KAg2P4 (I4/mmm) by r2SCAN meta-GGA -> average volume per atom 22.3 Å³ per atom
Re2C (P63/mmc) by r2SCAN meta-GGA -> average volume per atom 11.6 Å³ per atom
CaIn7N2 (P-3m1) by r²SCAN+rVV10 -> average volume per atom 21.3 Å³ per atom
MgTiB4 (Immm) by r2SCAN meta-GGA -> average volume per atom 9.0 Å³ per atom
InP3 (R-3m) by r²SCAN+rVV10 -> average volume per atom 20.0 Å³ per atom; vs measured: volume = 19.79 Å³/atom (diffraction)
cubic LaAlO3 (Pm-3m) by r2SCAN meta-GGA -> average volume per atom 10.9 Å³ per atom; vs measured: volume = 11.11 Å³/atom (diffraction)
Li4Zn2(CN2)2C (I-4m2) by r2SCAN meta-GGA -> average volume per atom 11.8 Å³ per atom
Li2CdSiO4 (I-4) by r²SCAN+rVV10 -> average volume per atom 11.1 Å³ per atom; vs measured: Li2CdSiO4 (Pnma): volume = 11.11 Å³/atom (diffraction)
Na2MnI2Br2 (Cmmm) by r²SCAN+U -> average volume per atom 31.6 Å³ per atom
HfTa3C4 (R-3m) by r2SCAN meta-GGA -> average volume per atom 11.4 Å³ per atom
TlAgTe (Pnma) by r2SCAN meta-GGA -> average volume per atom 28.5 Å³ per atom; vs measured: volume = 27.63 Å³/atom (diffraction)
CoPdBeAl (P4mm) by r2SCAN meta-GGA -> average volume per atom 11.4 Å³ per atom
LiNi4Sn4Ge (P3m1) by r2SCAN meta-GGA -> average volume per atom 17.1 Å³ per atom
CsBiF6 (R-3) by r2SCAN meta-GGA -> average volume per atom 18.7 Å³ per atom; vs measured: volume = 18.78 Å³/atom (diffraction)
GeTe3I2 (P-3m1) by r²SCAN+D4 -> average volume per atom 35.6 Å³ per atom
Ho2CF2 (P-3m1) by r2SCAN meta-GGA -> average volume per atom 14.3 Å³ per atom
Mg2RuH6 (C2/m) by r2SCAN meta-GGA -> average volume per atom 8.1 Å³ per atom
Zr4PSBr4 (Pm) by DFT-LDA -> average volume per atom 21.9 Å³ per atom
CuScS2 (P3m1) by HSE06 hybrid DFT -> average volume per atom 18.4 Å³ per atom; vs measured: volume = 18.40 Å³/atom (diffraction)
K2NiF4-type Rb2MgF4 (I4/mmm) by r2SCAN meta-GGA -> average volume per atom 16.3 Å³ per atom
SrGa2As2 (P63/mmc) by r2SCAN meta-GGA -> average volume per atom 24.4 Å³ per atom
ordered Na0.5Li1.5S (P21/m) by r²SCAN+rVV10 -> average volume per atom 15.6 Å³ per atom
BaPd2Al2 (P4/nmm) by DFT (PBEsol) -> average volume per atom 20.8 Å³ per atom
Li3La3Sn2S8 (R3m) by r2SCAN meta-GGA -> average volume per atom 23.7 Å³ per atom
CsTeO2F (Cm) by r2SCAN meta-GGA -> average volume per atom 21.3 Å³ per atom
Sn2TeSe (R3m) by r²SCAN+rVV10 -> average volume per atom 31.2 Å³ per atom
Li2MgHfO4 (Imm2) by r2SCAN meta-GGA -> average volume per atom 9.8 Å³ per atom
Pd3Hg (I4/mmm) by r2SCAN meta-GGA -> average volume per atom 16.1 Å³ per atom
MnGe3Te4 (R3m) by r2SCAN meta-GGA -> average volume per atom 26.8 Å³ per atom
Pb2HoBiO6 (R3) by r2SCAN meta-GGA -> average volume per atom 15.4 Å³ per atom
KLi2BN2 (I4/mmm) by HSE06 hybrid DFT -> average volume per atom 11.7 Å³ per atom
Cs2GeO3 (Cmcm) by r2SCAN meta-GGA -> average volume per atom 22.3 Å³ per atom; vs measured: Cs2GeO3 (P21/c): volume = 22.51 Å³/atom (diffraction)